Computed values

[SevenNet-0 (machine-learned potential)] Ti₃TaNi₂Al₆ (100) surface [No. 10], 13.5 Å film: surface energy σ = 1.42 J/m2
[MACE-MPA-0 (machine-learned potential)] ScInO₃ [No. 148]: E_f = -2.69 eV/atom
[HSE06@PBE] orthorhombic germanium(II) sulfide, 2D sheet, 5 layers: ionization potential = 5.37 eV; vs lab value: GeS (orthorhombic layered, Pnma): ionisation energy 5.74 eV (XPS)
[GGA-PBEsol] AgCuAl₃ [No. 156]: elastic stiffness constant C33 = 186.2 GPa, elastic stiffness constant C44 = 28.29 GPa
[GGA-PBE] InGaS₃ [No. 8], Cd substitutional on In (6-fold site), 16.7% Cd: net magnetic moment of the simulation cell (spin only) = 0.999 Bohr magnetons, maximum local spin moment = 0.317 Bohr magnetons
[GGA-PBE] NbMo2 [Fmmm]: average DOS within approximately ±0.2 eV of the Fermi level = 0.538 states/eV per atom, ⟨v_F⟩ = 7.783 10⁵ m/s, shear modulus (VRH average) = 96.99 GPa, aggregate Young's modulus Y (VRH) = 255.1 GPa, ν (Hill average) = 0.315, isotropic aggregate V_P = 6.127 km/s
[GGA-PBEsol] GeSi₂N₄ [No. 6], C substitutional on N (site 2 of 8), 1 in 16: energy of substitution = 3.37 eV
[PBEsol+SOC] AuGa₂, film, in (111) orientation,, about 7 Å thick, with Ge for the outermost Ga: WF = 4.52 eV
[PET-MAD-S 1.6 (machine-learned potential)] HfMoO5 [Pmn21], (100) surface, 5.7 Å film: surface energy σ = 0.40 J/m2
[GGA-PBE] In2SbP [P-4m2] (remark: doubtful): shear modulus (VRH average) = 19.94 GPa, aggregate Young's modulus Y (VRH) = 52.21 GPa, ν (Hill average) = 0.309, isotropic aggregate V_P = 3.769 km/s, v_t (polycrystal) = 1.981 km/s, Debye characteristic temperature from elastic data = 209.4 K
[GGA-PBEsol] Sn₂SiGe₃ (010) surface [No. 8], 6.4 Å film, hydrogen-capped: electron affinity χ = 3.57 eV
[GGA-PBEsol] Y₄InN₅ (010) surface [No. 71], 4.8 Å film: surface energy σ = 0.99 J/m2